First-principles data

Formula  Symmetry  System  Method  Remark  Result  expt.
zinc-blende AlAs  F-43m  (110) surface, 16.1 Å film  GGA-PBEsol  -  surface energy 0.81 J/m2  -
tetragonal ordered Si0.5Ge0.5O2  #109  -  r²SCAN  -  lattice constant a 6.082 Å; lattice constant c 5.556 Å; density 5.323 g/cm³; mean distance to the nearest neighbour 1.785 Å; shortest distance between two atoms 1.761 Å  -
cubic CoAl3  #221  -  PET-OMat-S (machine-learned potential)  -  shear modulus (Hill average) 61.93 GPa; Young's modulus (Hill average) 160.8 GPa; highest zone-centre vibration of the computed cell 398.9 cm⁻¹; energy of mixing from Al and Co in the Fm-3m structure -226.5 meV/atom; Poisson's ratio (Hill average) 0.298; longitudinal speed of sound in a polycrystal 7.093 km/s  -
fergusonite yttrium tantalate  #15  -  GGA-PBE  -  formation energy -3.25 eV/atom  formation enthalpy = -2067 kJ/mol (powder, 298 K, oxide melt solution calorimetry)
orthorhombic ordered NbAs0.5P0.5  #44  -  r2SCAN+D3(BJ)-ATM  -  density of states within about 0.2 eV of the Fermi level 0.157 states/eV per atom; mean Fermi velocity 3.309 10⁵ m/s  -
Zn4TeSe3  P-43m  In substituting for Zn, 1 in 16  GGA-PBE  -  lattice constant a 5.901 Å; mean distance from the doped site to its 4 nearest neighbours 2.789 Å; change in volume per atom 2.480 %  -
tetragonal PdPtSi  #119  aluminum on the silicon site, 1 out of 8  GGA-PBEsol  -  density of states within about 0.4 eV of the Fermi level 0.371 states/eV per atom  -
monoclinic MoWS2Se2  #8  neutral sulfur on the tungsten site, 36-site supercell  PBE+D3(BJ)  doubtful: the moment doesn't fit the electron count, so bands are partly filled on this k-mesh  calculated widest gap near the Fermi level 0.372 eV; calculated gap between filled and empty levels 0.000 eV  MoWS2Se2 (alloy, P63/mmc): optical gap = 1.74 eV (nanostructure, UV-Vis absorbance)
(0 1 0) monoclinic GaInPAs surface  #8  slab thickness = 4.1 Å  HSE06@PBE  -  ionization potential 5.95 eV  -
(1 1 0) α-tin surface  #227  H-terminated 14.1 Å slab  GGA-PBE  -  surface energy relative to the bulk and H2 molecules 0.477 J/m²  -
Co  Fm-3m  neutral C interstitial, 27-atom cell  RPBE  -  density of states within about 0.4 eV of the Fermi level 1.076 states/eV per atom; spin polarisation near the Fermi level -60.47 %; net spin moment of the cell 40.41 μB; largest spin moment on one atom 1.706 μB  -
(11-20) rhombohedral CuAl surface  #166  slab thickness = 7.0 Å  GGA-PBE  -  surface energy 1.07 J/m2  -